First-principles data

* 1T-SnSe2, +3% biaxial strain in the (0001) plane: r2SCAN+rVV10 atomic volume 27 Å³ per atom [experiment: unstrained SnSe2 (P-3m1): volume = 25.74 Å³/atom (diffraction)]
* ordered Hf0.25Zr0.75O2 (space group R-3m): SevenNet-0 (machine-learned potential) B0 229 GPa
* AgCu2In (space group F-43m), at 4 GPa: r2SCAN+SOC atomic volume 15 Å³ per atom
* Al2Ga2P3As (space group Pm), -1.6% uniaxial strain along [100]: HSE06@PBE calculated Eg 1.9 eV
* GaY2N3 (space group P3m1): PBEsol c13 107.9 GPa, c33 130.3 GPa, c44 48.17 GPa, VRH Poisson's ratio 0.373, longitudinal sound speed in the polycrystalline material 5.737 km/s, transverse acoustic velocity vT in polycrystalline form 2.578 km/s
* ordered MoSe0.5S1.5, sheet, +1.6% biaxial strain in its plane: GLLB-SC calculated Eg (direct) 1.922 eV
* MgCoO2 (space group Ama2): PBE atomic volume 13 Å³ per atom
* ScAgSTe (space group Pmm2): WC calculated Eg 0.0 eV
* ordered WS0.5Se0.5Te (space group P3m1), +3% biaxial strain in the (0001) plane: r2SCAN+D3(BJ) lowest q = 0 optical phonon frequency ν_opt (minus sign if imaginary) 21.88 cm^-1
* In3ScN4 (space group P-43m): PBE (remark: without LO-TO splitting) highest phonon wavenumber at q = 0 (without LO–TO splitting) 592 cm^-1
* Sc2Hf2O5Se2 (space group I4/mmm), at 4 GPa: PBEsol harmonic mean of the directional hole effective masses 0.457 mₑ
* ordered CdS0.25Se0.25Te0.5 (space group Pm): RPBE atomic volume 33 Å³ per atom
* ordered Cd0.75Zn0.25Br2, sheet, on the lattice of Cd3ZnCl8: AM05 E_vac − E_VBM 6.6 eV
* tetragonal PbTiO3, +1.6% uniaxial strain along [001]: PBE lowest q = 0 optical phonon frequency ν_opt (minus sign if imaginary) 93.61 cm^-1, mean high-frequency relative permittivity 6.069, direction-averaged n(0) 2.463, Δn (ne − no) -0.055 [experiment: unstrained PbTiO3 (P4mm): electronic permittivity = 6.25; unstrained PbTiO3 (tetragonal, P4mm): refractive index = 2.75 (at 589 nm)]
* Co2MnMoO8 (space group C2/m): r2SCAN magnetic moment per atom 0.4 μ_B/atom
* ordered In0.4Ga0.4Al0.2Sb (space group C2221): PBEsol (remark: doubtful: it relaxed to a cell whose proportions differ from the given one's by over 8%) formation energy per atom -0.1 eV atom⁻¹